Computed values

| compound | symmetry | system | theory | result | experiment |
|---|---|---|---|---|---|
| sphalerite zinc(II) selenide | - | (001)-plane biaxial strain: -0.8% | DFT (PBEsol) | mean atomic volume 22.2 Å3/atom | unstrained ZnSe (F-43m): volume 22.76 Å³/atom (diffraction) |
| ordered In<sub>0.5</sub>Al<sub>0.5</sub>N | No. 166 | (0001)-plane biaxial strain: -1% | DFT (PBE) | calculated bandgap energy 1.68 eV | In0.5Al0.5N (alloy, wurtzite, P63mc): optical gap 2.56 eV (film, sputtered on sapphire, degenerate n-type 10^20-10^21 cm-3, Burstein-Moss shifted) |